First-principles data

Crystal & Space group & System & Theory & Remark & Result & measured \\
\hline
Mg2PbCl6 & P-31m & +3% biaxial strain in the (0001) plane, other dimensions held & r²SCAN & doubtful & electron effective mass 0.92 m₀ & - \\
CoFeGaV & P4/nmm & - & MACE-MPA-0 (machine-learned potential) & - & volume per atom 11.8 Å³ per atom & - \\
C$_2$Cr$_4$Ni$_9$Tb$_3$ & P6/mmm & - & GGA-PBE & - & volume per atom 13.6 Å³ per atom & - \\
CuIr$_3$Si$_4$Zr$_2$ & P$\bar{4}$m2 & - & PET-OMat-S (machine-learned potential) & - & ΔE$_f$ -0.78 eV atom⁻¹ & - \\
CeFN & R$\bar{3}$m & +1.8% shear strain between [1-100] and [0001] & r²SCAN & - & energy difference ΔE with respect to the unstrained lattice 1.033 meV atom⁻¹; shear stress 1.273 GPa & - \\
AlCTa$_2$ MAX phase & - & at 15 GPa & GGA-PBEsol & - & average DOS within approximately ±0.2 eV of the Fermi level 0.307 states/eV per atom & - \\
Al$_2$AsSb & R$\bar{3}$m & - & HSE & - & calculated smallest direct gap 1.228 eV & - \\
AuCr$_3$ & Pm$\bar{3}$n & on the lattice of V3Au & r2SCAN+rVV10 & - & calculated band gap 0.00 eV & - \\
copper molybdate (CuMoO$_4$) & Cmcm & +1.6% uniaxial strain along [100] & HSE03 & - & net spin moment 0.17 μB/atom & - \\
Cs2InBiI6 & R-3 & - & LDA & doubtful: it includes the strain energy of another functional's geometry & ΔE$_f$ -1.18 eV atom⁻¹ & - \\
Al$_4$Cu$_2$Rh & Cmmm & -1% biaxial strain in the (001) plane & GGA-PBEsol & - & volume per atom 14.1 Å³ per atom & - \\
Cd$_2$HgSeTe$_3$Zn & Pmm2 & - & r²SCAN & - & m$_h$* (harmonic average over directions) 0.165 m₀; G$_H$ 16.47 GPa; VRH Young's modulus 44.06 GPa; Poisson's ratio from the Hill-averaged bulk and shear moduli 0.337; v$_L$ (polycrystal) 3.285 km s⁻¹ & - \\
MoSe$_8$Ta$_2$W & P$\bar{6}$m2 & +1.6% uniaxial strain along [11-20], other dimensions held & r2SCAN+D3(BJ) & - & calculated band gap 0.00 eV & - \\
SeTeZn$_2$ & R3m & R3m order with 38% unlike pairs & Stillinger-Weber (force field) & - & energy per atom referenced to the R3m-ordered phase with 25% unlike pairs 0.341 meV atom⁻¹ & - \\
PbNb6O16 & Amm2 & - & r2SCANh & - & calculated smallest direct gap 3.437 eV & - \\
Cu$_3$Ni$_3$Sn$_2$ & Pm & +1.2% biaxial strain in the (010) plane & r²SCAN & - & longest Cu bond length in the first coordination shell 2.894 angstrom; perpendicular strain ε$_⊥$ along the (010) normal -1.053 % & - \\
BeMg$_2$SeTe$_2$ & Imm2 & -2.4% biaxial strain in the (010) plane & HSE & - & volume per atom 26.3 Å³ per atom & - \\
carbon dioxide (CO$_2$) & Pbcn & -1.5% biaxial strain in the (100) plane & r2SCAN+D3(BJ) & - & electron effective mass 0.71 m₀ & - \\
Ba$_3$CaO$_9$Ru$_2$ & P$\bar{3}$m1 & - & GGA-PBEsol & - & volume per atom 13.5 Å³ per atom & Ba3CaO9Ru2 (P63/mmc): volume 14.60 Å³/atom (diffraction) \\
Co$_2$Gd$_3$Zn & P4/mmm & - & PET-OMat-S (machine-learned potential) & - & bulk modulus B$_0$ 58 GPa & - \\
CuMnO$_2$ & P$\bar{1}$ & -2% uniaxial strain along [100] & HSE & - & calculated band gap 2.14 eV & - \\
IrMn$_2$O$_4$ & P2/m & - & v2-sregTM & - & maximum local spin moment 4.398 Bohr magnetons & - \\
Fe$_2$MnPt$_9$ & P4/mmm & - & HSE & not the ground state & calculated band gap 0.00 eV & - \\
AgBrOPb & P4/nmm & - & DD-RSH-CAM & - & calculated band gap 2.00 eV & - \\